DFT results

CdZn2SSe2 (Cm), -1% uniaxial strain along [100] | PET-OMat-S (machine-learned potential) | cell volume per atom: 24.2 Å^3/atom
WMoS4, sheet, +1.6% uniaxial strain along a shortest lattice vector | HSE06@PBE | electron affinity χ: 3.70 eV
trigonal Co<sub>3</sub>Ni<sub>2</sub>Pd<sub>5</sub> (P3m1, #156), +3% uniaxial strain along [11-20], other dimensions held | EAM (force field) | total energy per atom referenced to zero strain: 8.703 meV/atom | tension-positive uniaxial stress: 6.746 GPa
rhombohedral InSbSe<sub>3</sub> (R3m, #160), +1.5% biaxial strain in the (0001) plane | MACE-MPA-0+D3(BJ) (machine-learned potential) | cell volume per atom: 25.9 Å^3/atom
monoclinic GeN<sub>4</sub>Si<sub>2</sub> (Pm, #6), -1.2% biaxial strain in the (100) plane | DFT (PBEsol) | theoretical lowest direct bandgap: 4.212 eV
hexagonal S<sub>4</sub>VW (P-6m2, #187) | DFT (r2SCAN) | total magnetic moment per atom: 0.16 μB/atom
S<sub>6</sub>Sn<sub>2</sub>V, two-dimensional structure | DFT (PBE) | cell parameter a: 3.561 angstrom | cell parameter along the b axis: 18.98 angstrom | average nearest-neighbour interatomic distance: 2.477 angstrom | thickness t measured between outermost atomic centres: 3.027 angstrom
orthorhombic AgRb<sub>2</sub>Sb (Cmcm, #63), +1.6% biaxial strain in the (100) plane, other dimensions held | DFT-LDA | hole effective mass (harmonic mean over directions): 1.733 mₑ
tetragonal AgIO<sub>4</sub> (I-42m, #121), +2% biaxial strain in the (001) plane, other dimensions held | HSE06+D3(BJ) | theoretical lowest direct bandgap: 2.439 eV
NaLi2F3 (Immm), at 6 GPa | DFT (r2SCAN) | theoretical bandgap energy: 9.11 eV
antimony sulfide (Sb<sub>2</sub>S<sub>3</sub>), two-dimensional structure | PBE+D3 | electron affinity χ: 5.12 eV
B1 strontium oxide, at 5 GPa | DFT (PBE) (remark: without LO-TO splitting) | ω<sub>max</sub>(Γ): 238 cm^-1; vs expt.: SrO (Fm-3m) at ambient pressure: highest zone-centre phonon = 224 cm⁻¹